First-principles data

Q: What does HSE06 give for bismuthinite (Bi2S3)?
A: The calculated minimum direct band gap is 2.00 eV.
As measured, Bi2S3 (Pnma) has a smallest direct gap of 1.7 eV (electrodeposited film).

Q: What does optB86b-vdW give for rhombohedral lanthanum iridium selenide (La4Ir2Se) (R-3m, rhombohedral)?
A: The formation enthalpy is -1.03 eV per atom.

Q: What does r²SCAN+U give for monoclinic W2SiO6 (P2_1/c, monoclinic)?
A: The shear modulus of elasticity is 50 GPa and the Young's modulus is 137 GPa.

Task: estimate the r²SCAN+rVV10 result for triclinic LiMg2Hg2AlS6 (P1, triclinic).
Answer: mass density 4.17 g/cm3 and cohesion energy 3.49 eV per atom

Task: estimate the PBEsol result for hexagonal Ta-Fe-Be compound TaFe2Be3 (P6/mmm, hexagonal).
Answer: magnetization M 0.00 μ_B/atom

Task: estimate the r2SCAN result for monoclinic Zr12Sn2TcSiO32 (C2, monoclinic) (remark: the magnetic order is undecided).
Answer: magnetization M 0.06 μ_B/atom

Task: estimate the PET-MAD, on structures that it relaxed and DFT didn't result for the (102) face of tetragonal barium lanthanum manganese oxide (BaLa2MnO5) (I4/mcm, tetragonal) (remark: on (102), nearest to Mn).
Answer: MLIP activation barrier E_a for H2 dissociation from the gas phase at MLIP-optimized geometries 0.23 eV

Task: estimate the r2SCAN result for monoclinic SnSi2O5 (P2_1/c, monoclinic).
Answer: calculated bandgap 3.24 eV

Task: estimate the HSE06 result for Sr4HgAs2S2 (I4/mmm).
Answer: calculated minimum direct band gap 1.55 eV and calculated fundamental gap including spin–orbit effects 0.67 eV

Q: What does r2SCAN give for cubic Li-Pt-Al compound LiPtAl2 (Fm-3m, cubic)?
A: The bulk modulus K is 137 GPa.

Q: What does r2SCAN give for tetragonal lanthanum gold oxide (LaAuO) (P4/nmm, tetragonal)?
A: The bulk modulus K is 79 GPa.

Task: estimate the r2SCAN result for rhombohedral Tl2GeF6 (R-3m, rhombohedral).
Answer: formation enthalpy -2.46 eV per atom

Task: estimate the r2SCAN result for Ca4Mg49Al6 (P321).
Answer: mass density 1.87 g/cm3, energy relative to competing phases 25 meV/atom, cohesion energy 1.97 eV per atom and density of states at the Fermi level 0.37 per eV per atom

Task: estimate the r2SCAN result for α′-Ag3In (Pm-3m, cubic).
Answer: volume 18.3 Å³ per atom
When it is measured, the volume is 17.79 Å³/atom (diffraction).

Task: estimate the r2SCAN result for a (010)-oriented orthorhombic Sr-Ni-Cu compound Sr3NiCu2 surface (Pnma, orthorhombic) (NM calculation).
Answer: surface energy 0.63 J/m^2

Task: estimate the r2SCAN result for tetragonal BaZn(O2)2 (I-42d, tetragonal).
Answer: mass density 4.94 g/cm3, energy relative to competing phases 240 meV/atom and cohesion energy 3.83 eV per atom

Task: estimate the r²SCAN+rVV10 result for trigonal gallium molybdenum telluride (Ga3Mo4Te11) (P321, trigonal).
Answer: magnetization M 0.00 μ_B/atom

Q: What does r²SCAN+rVV10 give for a (011)-oriented orthorhombic AgInSeS surface (I2_12_12_1, orthorhombic)?
A: The surface energy is 0.50 J/m^2.

Q: What does r2SCAN give for Cu2As2TeSe (Pmn21)?
A: The volume is 23.0 Å³ per atom.

Q: What does r2SCAN give for a (100)-oriented cubic OsTeSe surface (P2_13, cubic)?
A: The surface energy is 1.12 J/m^2.

Q: What does r2SCAN give for the (131) face of orthorhombic nickel arsenide (Ni2As) (Cmc2_1, orthorhombic) (NM calculation) (remark: perhaps lowered by a distortion)?
A: The surface energy is 1.25 J/m^2.

Task: estimate the the RPA on formation and cohesion (on r²SCAN's orbitals) result for monoclinic zirconium nitride (Zr3N4) (C2/m, monoclinic).
Answer: atomisation energy per atom within the random phase approximation (RPA) 6.91 eV per atom

Q: What does r2SCAN give for rhombohedral Lu-Hf-Cu-Al compound LuHfCuAl3 (R3m, rhombohedral)?
A: The shear modulus of elasticity is 80 GPa and the Young's modulus is 194 GPa.

Task: estimate the r2SCAN result for monoclinic Ta-Ir-Al compound Ta2IrAl3 (Pm, monoclinic).
Answer: mass density 11.52 g/cm3, energy relative to competing phases -65 meV/atom, cohesion energy 6.29 eV per atom and density of states at the Fermi level 0.49 per eV per atom